SnSi3 (space group R3m, #160)
functional: DFT-LDA
remark: without LO-TO splitting
maximum zone-center phonon frequency (no LO-TO splitting): 476 1/cm

zirconium titanate (space group Cmmm, #65), +3.6% biaxial strain in (001), no Poisson relaxation
functional: PET-MAD-S 1.6 (machine-learned potential)
E(ε) − E(0): 38.91 meV/atom
⟨σ∥⟩ (tension positive): 13.53 GPa

Mn3Fe3SnGe (space group P-6m2), at 5 GPa
functional: DFT-LDA
near-Fermi-level density of states (DOS, window half-width ≈ 0.2 eV): 0.904 states/eV per atom
spin polarization near the Fermi level: 13.61 %
maximum spin magnetic moment on a single atom: 1.693 Bohr magnetons

TaWSe4 (space group C2/m), +3% uniaxial strain along [001], other dimensions held
functional: optB88-vdW
remark: doubtful
near-Fermi-level density of states (DOS, window half-width ≈ 0.4 eV): 0.458 states/eV per atom

Sr3B2Cr3O12 (space group P-62m, #189)
functional: PBE+U
unit cell dimension a: 8.669 Å
unit-cell edge length c: 3.714 Å

Fe5Co2Ni3 (space group P4/mmm, #123)
functional: EAM (force field)
Hill shear modulus: 47.81 GPa
Hill-averaged Young's modulus: 128.8 GPa
stiffness matrix element C11: 254.0 GPa
stiffness matrix element C12: 38.58 GPa
stiffness matrix element C13: 127.3 GPa
stiffness matrix element C33: 168.7 GPa

WMo (space group Cmmm, #65)
functional: DFT-LDA
lowest optical phonon frequency at Γ (imaginary shown as negative): 142.8 1/cm

ZrTiNb2N4 (space group R3m, #160)
functional: GGA-PBEsol
near-Fermi-level density of states (DOS, window half-width ≈ 0.2 eV): 0.391 states/eV per atom

ZrVSi2 (space group Pmmm, #47), in the TiVSi2 lattice
functional: PET-MAD-S 1.6 (machine-learned potential)
Hill shear modulus: 85.70 GPa
Hill-averaged Young's modulus: 224.1 GPa
Voigt-Reuss-Hill Poisson ratio ν_VRH: 0.307
polycrystalline longitudinal sound velocity: 7.130 km s⁻¹
polycrystalline shear wave velocity: 3.759 km s⁻¹
Debye temperature ΘD from the average sound velocity: 524.5 K

Pt2NiCu (space group P-6m2, #187)
functional: LDA (VWN)
near-Fermi-level density of states (DOS, window half-width ≈ 0.2 eV): 1.398 states/eV per atom
mean magnitude of the group velocity on the Fermi surface: 2.654 10⁵ m/s
spin polarization near the Fermi level: -64.84 %
maximum spin magnetic moment on a single atom: 0.794 Bohr magnetons

Ti6AlInC2 (space group Pmma), +3% biaxial strain in the (100) plane
functional: GGA-PBEsol
average volume per atom: 15 Å^3/atom

wurtzite cadmium oxide
functional: r2SCAN meta-GGA
stiffness matrix element C33: 94.55 GPa
stiffness matrix element C44: 19.25 GPa
Voigt-Reuss-Hill Poisson ratio ν_VRH: 0.426
polycrystalline longitudinal sound velocity: 4.346 km s⁻¹
polycrystalline shear wave velocity: 1.556 km s⁻¹
Debye temperature ΘD from the average sound velocity: 206.9 K
expt.: CdO (Fm-3m): Debye temperature = 450 K

SnCO4 (space group P2, #3)
functional: SevenNet-0 (machine-learned potential)
lowest optical phonon frequency at Γ (imaginary shown as negative): 30.42 1/cm

cristobalite-type germania (space group P41212, #92)
functional: GGA-PBEsol
average volume per atom: 15 Å^3/atom
expt.: GeO2 (P42/mnm): volume = 9.23 Å³/atom (diffraction)

CdZn3S4 (space group P3m1), +1.2% uniaxial strain along [1-100]
functional: GGA-PBE
effective mass of electrons: 0.16 mₑ

HZO (space group Pc, #7), -1% isotropic strain within the (100) plane
functional: GGA-PBEsol
remark: doubtful
orientationally averaged effective hole mass (harmonic average): 2.529 mₑ

ZnTe (space group P63mc)
functional: GGA-PBEsol
theoretical E_gap: 1.3 eV
expt.: ZnTe (F-43m): band gap = 2.26 eV (bulk)

SnSi5C6 (space group Cm, #8), -1.2% isotropic strain within the (001) plane
functional: GGA-PBEsol
maximum first-shell Si–neighbour separation r_max: 1.942 Å
strain perpendicular to the (001) plane: 0.812 %

In4NPAs2 (space group Pm, #6), -1.2% [010] uniaxial strain
functional: PET-OMAD-S (machine-learned potential)
average volume per atom: 24 Å^3/atom

InLiO (space group P4/mmm), at 7.5 GPa
functional: GGA-PBEsol
remark: without LO-TO splitting
maximum zone-center phonon frequency (no LO-TO splitting): 391 1/cm

ZnMnNiO4 (space group P4322, #95)
functional: PBE+U
maximum spin magnetic moment on a single atom: 3.140 Bohr magnetons

B2 ZrPd
functional: GGA-PBE
crystal density: 8.720 g/cm³
mean nearest-neighbour distance: 2.902 Å
unit cell dimension a: 3.351 Å
mean distance between the palladium site and the 8 closest atoms: 2.902 Å

NaKNiF4 (space group I4mm)
functional: GGA-PBEsol
average volume per atom: 14 Å^3/atom

Sc2Ge2Te5 (space group P-3m1, #164), +0.75% isotropic strain within the (0001) plane
functional: rev-vdW-DF2
average volume per atom: 29 Å^3/atom

Co2Pd (space group I4/mcm), on the lattice of Co2Cu
functional: GGA-PBEsol
near-Fermi-level density of states (DOS, window half-width ≈ 0.2 eV): 1.127 states/eV per atom
spin polarization near the Fermi level: -67.35 %
maximum spin magnetic moment on a single atom: 1.753 Bohr magnetons

Hf3S5Se (space group P3m1, #156)
functional: GGA-PBE
effective mass of electrons: 0.55 mₑ

HfZrSe4, sheet, +3% biaxial strain in its plane
functional: DFT-LDA
IP: 5.9 eV

SrTiPt2Ga2 (space group Imm2, #44), at a pressure of 0.5 GPa
functional: PET-OMAD-S (machine-learned potential)
average volume per atom: 19 Å^3/atom

Mg3ZnS2Se2 (space group I4/mmm), +2.25% uniaxial strain along [100]
functional: MACE-MPA-0 (machine-learned potential)
E(ε) − E(0): 2.957 meV/atom
uniaxial normal stress (compression negative): 2.145 GPa

Mn2Ni4PbGa (space group R-3m, #166)
functional: DFT-LDA
near-Fermi-level density of states (DOS, window half-width ≈ 0.2 eV): 0.634 states/eV per atom
spin polarization near the Fermi level: -20.14 %
maximum spin magnetic moment on a single atom: 3.212 Bohr magnetons

titanium dioxide(B), +1.2% isotropic strain within the (010) plane
functional: optB88-vdW
effective mass of electrons: 1.90 mₑ
expt.: unstrained TiO2 (anatase, I41/amd): electron mass = 1 m_e (single crystal)

Sb2SeTe2 (space group Cm, #8)
functional: PBE+D3(BJ)
average volume per atom: 29 Å^3/atom
expt.: Sb2SeTe2 (R-3m): volume = 30.32 Å³/atom (302 K, diffraction)